| formula | symmetry | system | method | remark | result | expt. |
|---|---|---|---|---|---|---|
| intermetallic Fe3PbSn2 | P6/mmm | - | LDA (VWN) | not the ground state | magnetic moment 0.8 μB/atom | - |
| intermetallic V6PtGa | Pm-3 | - | HISS+SOC | - | theoretical energy gap 0.0 eV | - |
| MgAg2TiS4 | I-42m | - | hybrid DFT (HSE06) | - | theoretical lowest direct band-gap energy E_dir 2.466 eV | - |
| SbSeS | Cm | - | PET-MAD-S 1.6+D3(BJ) (machine-learned potential) | - | B_0 24 GPa | - |
| intermetallic MnCoPtNi | Pmmm | +1.5% (001) biaxial strain, out-of-plane dimension fixed | DFT (r2SCAN) | - | density of states within about 0.2 eV of the Fermi energy 0.511 states/eV per atom; mean Fermi speed 5.129 10⁵ m/s; degree of spin polarisation around E_F -34.01 %; highest spin magnetic moment among all atomic sites 3.908 Bohr magnetons; strain energy per atom 6.409 meV per atom; mean in-plane stress σ_∥ (positive = tensile) 5.230 GPa | - |
| K4InI3Br2 | C2/m | +3% uniaxial strain along [010], other dimensions held | DFT-PBEsol | - | frequency of the lowest Γ-point optical mode (negative values denote imaginary frequencies) 13.64 cm⁻¹; ε_∞ (isotropic average) 3.442; static refractive index n(0) averaged over directions 1.855 | - |
| indium gallium aluminum arsenide InGaAlAs3 | Pmm2 | - | DFT (r2SCAN) | - | frequency of the lowest Γ-point optical mode (negative values denote imaginary frequencies) 48.25 cm⁻¹; directionally averaged lattice thermal conductivity κ_L at room temperature 19.32 W/mK; Tr(κ_L)/3 at room temperature with zero isotopic mass variance 19.43 W/mK | - |
| intermetallic IrPt2Cu | Pmmm | - | DFT (LDA) | - | frequency of the lowest Γ-point optical mode (negative values denote imaginary frequencies) 98.16 cm⁻¹ | - |
| LuSeO3F | P21/m | - | hybrid DFT (HSE06) | - | density ρ 5.499 g/cm³; mean nearest-neighbour (NN) spacing 1.842 angstrom; a 4.329 angstrom; b 6.915 angstrom; c 6.500 angstrom; interaxial angle β in the conventional cell 95.00 deg | - |
| Hf3ZrN4 | P4/mmm | - | hybrid DFT (HSE06) | - | average volume per atom 12 Å^3/atom | - |
| strontium aluminum oxide SrAl2O4 | Ama2 | - | DFT-PBEsol | - | average volume per atom 14 Å^3/atom | SrAl2O4 (P21): volume 13.71 Å³/atom (diffraction) |
| CsH2I | Pmmn | - | optB88-vdW | - | average volume per atom 31 Å^3/atom | - |
| intermetallic Sr6Mg3ZnCu2 | Cmmm | - | hybrid DFT (HSE06) | - | theoretical energy gap 0.0 eV | - |
| intermetallic KMgBi | P4/nmm | - | hybrid DFT (HSE06) | - | theoretical energy gap 1.0 eV | band gap 0.02 eV (single crystal, 5.2 K, scanning tunnelling spectroscopy) |
| Zn4STe3 | Cm | - | DFT-PBEsol | - | frequency of the lowest Γ-point optical mode (negative values denote imaginary frequencies) 43.11 cm⁻¹ | - |
| iron silicide FeSi | Pm-3m | under biaxial strain of +2% in the (111) plane | hybrid DFT (HSE06) | - | density of states within about 0.2 eV of the Fermi energy 0.052 states/eV per atom; strain energy per atom 8.862 meV per atom; mean in-plane stress σ_∥ (positive = tensile) 7.129 GPa | - |
| Cd2Sn2As2BiSb | C2 | at 1 GPa | DFT-PBEsol | - | average volume per atom 31 Å^3/atom | - |
| Cd4ZnSeTe4 | I-4m2 | -2.25% biaxial strain in the (001) plane, other dimensions held | Stillinger-Weber (force field) | without LO-TO splitting | highest Γ-point phonon frequency 272 cm⁻¹ | - |
| CdHgTe2 | P3m1 | - | B1WC | - | theoretical energy gap 0.7 eV | - |
| intermetallic LaIr2Zn2 | I4/mmm | - | DFT-PBEsol | - | E_f -0.3 eV/atom | - |
| zirconium titanium carbide Zr2TiC3 | I4/mmm | - | PET-OMat-S (machine-learned potential) | - | E_f -0.8 eV/atom | - |
| AgIn2NiBiSb | C2 | external pressure of 8 GPa | GAM | - | density of states within about 0.2 eV of the Fermi energy 0.452 states/eV per atom | - |
| Cd3HgTe4 | R3m | +0.75% uniaxial strain along [1-100] | PET-OMat-S (machine-learned potential) | - | strain energy per atom 0.232 meV per atom; longitudinal stress in uniaxial tension (+) or compression (−) 0.273 GPa | - |
| zinc-blende SiGe | F-43m | - | DFT-PBEsol | - | average volume per atom 21 Å^3/atom | - |